First-principles data

We ran r2SCAN-L on Zn2TlKAs2 [P-3m1] and found that its volume is 26 Å³ per atom. We ran r2SCAN+D3(BJ) on C8H6BrN3O2 [P-1] (at 4 GPa) and found that its volume is 9 Å³ per atom. Experiment gives C8H6BrN3O2 (P-1) at ambient pressure a volume of 11.27 Å³/atom (298 K, diffraction). We ran DFT-PBEsol on NiRu2FeLa2 [C2/m] and found that its volume is 17 Å³ per atom. When Ir5CuAl4 [P4/mmm] is calculated with r2SCAN-L, the volume is 13 Å³ per atom. We ran MACE-MPA-0 (machine-learned potential) on ZnCa2SeO6 [R-3] and found that its volume is 11 Å³ per atom. We ran rVV10 on C6H6IAs [P21/m] and found that its volume is 13 Å³ per atom. We ran DFT (r2SCAN) on PbGaIO6 [P312] and found that its volume is 14 Å³ per atom. We ran r2SCAN+rVV10 on Ti3Nb2S2Se8 [P3m1] and found that its volume is 21 Å³ per atom. When WSe2 [P-6m2] is calculated with PET-OMat-S+D3(BJ) (machine-learned potential), the volume is 21 Å³ per atom. Experimentally, WSe2 (P63/mmc) has a volume of 20.15 Å³/atom (diffraction). When Ni3VSe4 [Ima2] is calculated with DFT (r2SCAN) (remark: doubtful), the volume is 19 Å³ per atom. We ran SevenNet-0 (machine-learned potential) on Rb2AgCuTe2 [P-6m2] and found that its volume is 34 Å³ per atom. We ran hybrid DFT (HSE06) on ordered Sc0.25Ga0.5Al0.25N [I-4] and found that its volume is 12 Å³ per atom.